{"compound": "NbTa₂VC₄", "space_group": "R3̄m", "method": "PET-MAD-S 1.6 (machine-learned potential)", "remark": "without LO-TO splitting", "highest phonon wavenumber at q = 0 (without LO–TO splitting) [cm⁻¹]": 659}
{"compound": "RhCuF₆", "space_group": "R3̄", "system": "Bi(Rh) defect, site fraction 1/4", "method": "HSE06", "calculated energy gap between occupied and unoccupied states [eV]": 0.326, "total spin magnetic moment of the cell [Bohr magnetons]": 8, "maximum local spin moment [Bohr magnetons]": 1.126}
{"compound": "AlIn₂AsSb₂(100) surface", "space_group": "I4̄m2", "system": "film thickness 8.8 Å", "method": "PBEsol", "ionization potential [eV]": 4.72}
{"compound": "cubic CdCsCl₃", "space_group": "Pm3̄m", "system": "neutral Hᵢ defect, 35-atom supercell", "method": "r2SCAN", "calculated largest energy gap near the Fermi level [eV]": 2.536, "calculated energy gap between occupied and unoccupied states [eV]": 0.000, "measured": "undoped CdCsCl3 (P63/mmc): optical gap = 4.75 eV (optical absorption)"}
{"compound": "Pd8In", "system": "(110) film, about 12 Å thick ({100} on the underlying cubic axes), with Cu for the outermost Pd", "method": "HSE06", "calculated E_gap [eV]": 0.00}
{"compound": "MgP₂", "space_group": "P4₃2₁2", "system": "Be(Mg) defect, site fraction 1/16", "method": "r2SCAN", "length of lattice vector a [angstrom]": 5.275, "unit cell dimension c [angstrom]": 19.48, "mean distance between the dopant and its 4 nearest neighbours [angstrom]": 2.307, "relative variation of the volume per atom [%]": -2.083}
{"compound": "chalcopyrite CdSiAs2", "space_group": "I-42d", "system": "Mn substituting for Si, 6.25% Mn", "method": "HSE06", "calculated largest energy gap near the Fermi level [eV]": 0.887, "total spin magnetic moment of the cell [Bohr magnetons]": 3, "maximum local spin moment [Bohr magnetons]": 4.019, "measured": "undoped CdSiAs2 (chalcopyrite, I-42d): band gap = 1.55 eV"}
{"compound": "IrCs₂OCl₅", "space_group": "Cmcm", "method": "PBEsol", "maximum local spin moment [Bohr magnetons]": 0.782}